DFT results

According to r2SCAN+U, SrCoO2F (P-1) has a density of 5.23 g/cm³ and an energy above competing phases of 33 meV/atom.
According to r2SCAN+rVV10, bismuth scandium selenide (Bi2Sc4Se9) (#12) has a volume of 26.9 Å³ per atom.
At the HSE06 hybrid DFT level, Hg3AsS4Cl (#186) shows a computed band gap of 2.26 eV. In experiments on it, the optical gap is 2.41 eV (taken as an indirect gap, at room temperature, from a Tauc plot of absorption, on a single crystal).
At the r2SCAN meta-GGA level, Ca2SiO4 (#122) shows a net magnetic moment of 0.00 μB per atom.
According to r2SCAN+U, copper chromium titanium oxide (CuCrTiO4) (#157) (remark: the magnetic order is undecided) has a net magnetic moment of 0.05 μB per atom.
According to r2SCAN+rVV10, Mo3SnSiN5 (#147) has a formation energy of -0.73 eV per atom.
At the r2SCAN meta-GGA level, a (1 1 2) slab of Nb-V-Mn compound NbVMn6 (#123) shows a surface energy of 1.73 J/m².
According to r2SCAN+rVV10, beryllium gallium telluride (BeGa2Te2) (#166) has a volume of 25.8 Å³ per atom.
According to r2SCAN meta-GGA, the Ba-Hf-Sn compound BaHf5Sn3 (#63) has a density of 9.39 g/cm³, an energy above competing phases of 240 meV/atom, a cohesive energy of 5.06 eV/atom and a states at Fermi level of 0.69 per eV per atom.
According to r2SCANh, copper ruthenium oxide (Cu3RuO4) (#2) has a net magnetic moment of 0.00 μB per atom.
According to PBEsol+DMFT at 600 K with a fixed double counting, NbC6 (R-3m) (double counting: fixed, bands: pbesol, kelvin: 600) has a magnetic ions' share of the states at the poorer edge of the gap by DMFT, taken as 0 if there is no gap or a wide band sets it of 0.00 %.
According to r2SCAN+U, manganese scandium thorium oxide (MnScThO5) (#107) has a volume of 12.2 Å³ per atom.